Calculated properties

1. SrZrO3 (strontium zirconate) (R3m): SCAN V/N 14 Å3/atom [observed: SrZrO3 (Pnma): volume = 13.79 Å³/atom (diffraction)]
2. WAl (P4/mmm): PBEsol formation enthalpy 0.1 eV/atom
3. Al3P2As (P3m1): revPBE+D3(BJ) K0 86 GPa
4. Ni2CuSn (Fm-3m): PBEsol V/N 13 Å3/atom [observed: volume = 13.05 Å³/atom (diffraction)]
5. MgLu2Ta (Fm-3m): PBEsol V/N 22 Å3/atom
6. niobium iron antimonide half-Heusler, +4.5% shear strain between [001] and [110]: GW (G0W0 from PBE) theoretical bandgap energy 0.3 eV [observed: unstrained NbFeSb (F-43m): band gap = 0.41 eV (room-temperature FTIR reflectance)]
7. NbRuCo (Imma): PBEsol K0 270 GPa
8. Zr3Ag3Cd2 (Pmm2): LDA theoretical bandgap energy 0.0 eV
9. CaZrPd4Bi2 (R-3m), +1.5% biaxial strain in the (0001) plane, other dimensions held: PBEsol mean nearest-neighbour distance 2.778 angstrom, shortest Bi–neighbor distance in the first coordination shell 2.795 angstrom, maximum distance from Bi to its first-shell neighbors 3.487 angstrom
10. ScAl3O6 (Cm), +1% biaxial strain in the (100) plane: PBE V/N 10 Å3/atom
11. Ba2ZrPbO6 (P4/mmm), P4/mmm order with 33% unlike pairs: PBE density 7.047 g/cm^3, mean nearest-neighbour distance 2.301 angstrom
12. Al8P2Bi3Sb3 (P3m1): MACE-MPA-0 (machine-learned potential) formation enthalpy -0.1 eV/atom